CuH2AsO4 (#33), neutral oxygen vacancy (VO) (site 1 of 4), 32-atom host supercell, chemical potentials taken from the elemental phases by DFT (PBE) → formation energy 1.19 eV
MoWS2Se2 (#187), bismuth substitutional on sulfur (BiS), 1 in every 8 substituted by r²SCAN+rVV10 → calculated widest gap near the Fermi level 0.959 eV, calculated gap between filled and empty levels 0.000 eV; vs measured: MoWS2Se2 (alloy, P63/mmc): optical gap 1.74 eV (nanostructure, UV-Vis absorbance)
InAlGa6N8 (#6) by GFN1-xTB (tight binding) → volume 13.4 Å³ per atom
SnAl3Y2Si (#8), indium substitutional on tin (InSn), 1 in every 4 substituted by DFT (PBEsol) → substitution energy 0.41 eV
PtSnS2Se2 (#6), free-standing 2D crystal, 3 monolayers by PBE+D3(BJ) (remark: doubtful) → electron affinity 5.40 eV
GeSi2N4 (#6), carbon substitutional on nitrogen (CN) (site 3 of 8), doped with 12.5% carbon by HSE06@PBE → calculated widest gap near the Fermi level 1.883 eV, calculated gap between filled and empty levels 1.479 eV, net spin moment of the cell 1 μB, largest spin moment on one atom 0.225 μB
NbTiGe4(010) surface (#38), 7.4 Å thin film by DFT (PBE) → surface energy 1.28 J/m²
TiMoAg2Al4 (P4/mmm), Ta substituting for Mo, 1 in 4 by DFT (PBE) → density of states within about 0.4 eV of the Fermi level 0.631 states/eV per atom, spin polarisation near the Fermi level 20.80 %, net spin moment of the cell 7.524 μB, largest spin moment on one atom 1.095 μB
Sc3In2N5 (C2/m) by DFT (PBEsol) → lattice constant a 5.601 Å, lattice constant b 3.234 Å, lattice constant c 13.10 Å, density 6.144 g/cm³, mean distance to the nearest neighbour 2.255 Å, mean distance from In to its 6 nearest neighbours 2.314 Å
MoW2Si6(001) surface (#21), 13.2 Å thin film by DFT (PBEsol) → work function 4.32 eV
GaAl5P2As4 (Cm), (010) surface, 18.0 Å film by PBEsol+D3(BJ) (remark: doubtful: it includes the strain energy of another functional's geometry) → surface energy 1.15 J/m²
Au2NaCs(110) surface (#123), 11.1 Å thin film by DFT (PBEsol) (remark: doubtful: it includes the strain energy of another functional's geometry) → surface energy 0.34 J/m²